Computed values

Compound; Space group; Case; Method; Remark; Result; experimental value
Ba2GeSe4; P21/m, monoclinic; -; r2SCAN meta-GGA; -; average bond length from Ba to its 11 closest atoms 3.601 angstrom; -
Cu2Al3; P-3m1, trigonal; +2.4% shear strain between [11-20] and [0001]; r2SCAN+D3(BJ); -; mean density of states in a window of roughly ±0.2 eV centred on EF 0.216 states/eV per atom; -
ZrTi2Se6; R-3; -; r2SCAN+D3(BJ); -; minimum optical phonon frequency ω_min at the Γ point (imaginary modes negative) 73.40 1/cm; -
Ba3CaFeRuO9; P3m1, trigonal; -; AM05; -; "mean density of states in a window of roughly ±0.4 eV centred on EF 0.396 states/eV per atom; electron spin polarization in an energy window around EF 12.19 %; largest atomic spin magnetic moment 2.105 μB"; -
MgZn2O3; P3m1, trigonal; +4.5% biaxial strain in the (0001) plane; DFT (PBEsol); -; computed minimum direct energy gap 1.071 eV; MgZn2O3 (alloy, P63mc): band gap 3.99 eV (film, optical transmission)
MgZn5S2Se4; Cm, monoclinic; -1.5% uniaxial strain along [001]; r2SCAN meta-GGA; -; static dielectric constant κ 8.6; -
Hf3ZrCN3; Pm-3m, cubic; +1.6% biaxial strain in the (110) plane; r2SCAN meta-GGA; -; "ρ 11.58 g cm⁻³; ⟨dNN⟩ 2.293 angstrom; shortest center-to-vertex distance in the Hf coordination polyhedron 2.293 angstrom; distance from hafnium to the furthest atom in its first coordination sphere 2.321 angstrom; (110) out-of-plane strain -0.884 %"; -
Li6NO5I; F-43m, cubic; -; DFT (PBEsol); -; "minimum optical phonon frequency ω_min at the Γ point (imaginary modes negative) 131.2 1/cm; ⟨ε∞⟩ 3.240; mean long-wavelength refractive index 1.800; birefringence (ne − no) 0.000"; -
ZnPbPAs; R3m, rhombohedral; -; AM05; -; mean density of states in a window of roughly ±0.2 eV centred on EF 0.092 states/eV per atom; -
Tl3SbSe3; R3m, rhombohedral; -; PET-OMAD-S (machine-learned potential); without LO-TO splitting; highest-frequency Γ mode without LO–TO splitting 190 1/cm; -
Ba3RaF8; Pm-3m, cubic; -; HSE06 hybrid DFT; -; computed bandgap energy 8.31 eV; -
SiGeS2Se2; P-3m1, trigonal; -; rVV10; without LO-TO splitting; highest-frequency Γ mode without LO–TO splitting 494 1/cm; -
ZnIn4As4S; R3m, rhombohedral; -; r2SCAN meta-GGA; -; "ρ 5.285 g cm⁻³; ⟨dNN⟩ 2.553 angstrom; lattice constant a 4.250 angstrom; c lattice constant 51.59 angstrom; average nearest-neighbor distance at the 4-coordinate As site 2.608 angstrom"; -
CsTlI2; R3m, rhombohedral; -; r2SCAN meta-GGA; -; formation energy per atom -1.36 eV/atom; -
TiSi2C3; I-4m2, tetragonal; -; DFT (PBEsol); -; "stiffness matrix element C13 139.9 GPa; stiffness matrix element C33 327.0 GPa; stiffness matrix element C44 65.87 GPa; Hill-averaged Poisson ratio 0.321; longitudinal wave velocity of the polycrystalline aggregate 9.439 km/s; transverse elastic wave velocity in the polycrystal 4.850 km/s"; -
Co5Al3; Im-3m; -; DFT-LDA; -; net spin moment 0.27 μB per atom; -